compound  space group  case  theory  remark  result  experiment
HfNbTi2Si4  No. 47  -  PBEsol  -  lattice constant a 3.621 Å; lattice constant b 4.431 Å; lattice constant c 7.583 Å; density 6.545 g/cm³; mean distance to the nearest neighbour 2.608 Å; shortest distance from Hf to its first shell of neighbours 2.673 Å  -
LuTa3O9  No. 11  -2.25% (100) biaxial strain, out-of-plane dimension fixed  r2SCAN  doubtful  mean electron mass 1.67 m_e  -
TaNbSi2  R-3m  at 12 GPa  WC  -  computed band gap 0.0 eV  -
Rb2ZnSeSO6  R-3m  -  SevenNet-0 (machine-learned potential)  -  volume 16 Å³/atom  -
novgorodovaite (CaCH2O3Cl)  -  -  PBE+D3(BJ)  -  computed band gap 3.6 eV  -
PbSiS4  No. 82  -  B3PW91  -  computed band gap 2.1 eV  -
WMoSe3Te  No. 156  uniaxial [11-20] strain of -2.25%, laterally clamped  GLLB-SC  doubtful  hole mass (harmonic mean over directions) 1.362 m_e  -
ZrN  P63/mmc  -  PBEsol  -  density 7.113 g/cm³; mean distance to the nearest neighbour 2.311 Å; lattice constant a 3.170 Å; lattice constant c 5.645 Å; mean distance from the Zr site to its 6 nearest neighbours 2.311 Å  ZrN (NaCl type, Fm-3m): density = 7.349 g/cm³ (X-ray density)
Ga3PAs2  P3m1  P3m1 order with 33% unlike pairs  PBEsol  -  lattice constant a 3.936 Å; lattice constant c 19.47 Å; density 4.958 g/cm³; mean distance to the nearest neighbour 2.401 Å  -
K2AuBiI6  No. 225  -  HSE06  -  computed smallest direct gap 1.638 eV  -
cubic dititanium carbide  -  (001) plane strained biaxially by +1%  PBE  -  density of states within about 0.4 eV of the Fermi level 0.532 states/eV per atom  -
KSbS2  No. 166  -  PBE  -  shear modulus (Hill average) 23.98 GPa; Young's modulus (Hill average) 59.96 GPa; elastic constant C11 77.67 GPa; elastic constant C12 20.57 GPa; elastic constant C13 24.41 GPa  -
BeCdSi2P4  No. 82  at p = 16 GPa  PET-OMat-S (machine-learned potential)  -  volume 17 Å³/atom  -
HfZr3C4  Pm-3m  -  r2SCAN  -  lattice constant a 4.693 Å; density 8.036 g/cm³; mean distance to the nearest neighbour 2.347 Å; shortest distance from Hf to its first shell of neighbours 2.347 Å; longest distance from Hf to its first shell of neighbours 2.347 Å  -
ordered Ge0.5Si0.5O2  No. 9  (001) plane strained biaxially by +0.8%  revPBE  -  mean electron mass 0.77 m_e  -
ordered Bi2S1.5Te1.5  -  nanosheet  PBEsol  -  hole mass (harmonic mean over directions) 0.259 m_e  -
LiCs3BrICl2  P4/mmm  -  HSE06@PBE  -  computed band gap 4.4 eV  -
scandium aluminate  No. 160  uniaxially strained by -2% along [11-20]  rigid-ion Morse (force field)  -  volume 10 Å³/atom  unstrained ScAlO3 (Pnma): volume = 9.30 Å³/atom (283 K, diffraction)
ScTaBO  No. 187  -  MACE-MPA-0 (machine-learned potential)  without LO-TO splitting  top optical phonon 531 cm-1  -
MnCoNi6  No. 12  (001) plane strained biaxially by +0.5%  PBE  -  lattice constant a 7.963 Å; lattice constant b 3.568 Å; lattice constant c 7.065 Å; density 8.622 g/cm³; mean distance to the nearest neighbour 2.481 Å; shortest distance from Co to its first shell of neighbours 2.479 Å  -
RhCu5Al2  R-3m  -  PET-OMAD-S (machine-learned potential)  -  elastic constant C44 33.57 GPa; Poisson's ratio (Hill average) 0.401; longitudinal speed of sound in a polycrystal 4.981 km/s; transverse speed of sound in a polycrystal 2.025 km/s; elastic Debye temperature 296.2 K  -
K2AuAs  Cmcm  +2% biaxial strain in the (001) plane, other dimensions held  GLLB-SC  -  computed band gap 2.4 eV  -
Pb2NbSnO6  P4/mmm  -  PBE  doubtful: it includes the strain energy of another functional's geometry  energy of formation -1.5 eV/atom  -
MgAg6Cl8  No. 225  (110) plane strained biaxially by +1.6%  GFN1-xTB (tight binding)  -  energy relative to the unstrained cell 1.970 meV/atom; mean in-plane stress, positive in tension 0.889 GPa  -
thortveitite-type In2Ge2O7  C2/m  -  MACE-MPA-0+D3(BJ) (machine-learned potential)  -  volume 13 Å³/atom  volume = 12.73 Å³/atom (300 K, diffraction)
cesium tetrabromopalladate(II)  No. 123  -  r2SCAN  -  energy of formation -1.5 eV/atom  -
Rb3TaNb2O9  No. 8  at the lattice parameters of K3TaNb2O9  HSE06@PBE  -  computed band gap 3.8 eV  -
ScZrCu2  No. 6  -  PBE  -  density of states within about 0.2 eV of the Fermi level 0.827 states/eV per atom; mean Fermi velocity 1.962 10⁵ m/s  -
LaLuAl2O6  No. 164  -  PBE  -  hole mass (harmonic mean over directions) 1.786 m_e  -
4H-cadmium(II) bromide  -  -  PBE+D3(BJ)  -  volume 29 Å³/atom  -
AlB3N4  No. 25  at p = 3 GPa  GFN1-xTB (tight binding)  -  volume 10 Å³/atom  -
GeSn2S3Se3  No. 8  -  rev-vdW-DF2  -  mean electron mass 0.32 m_e  -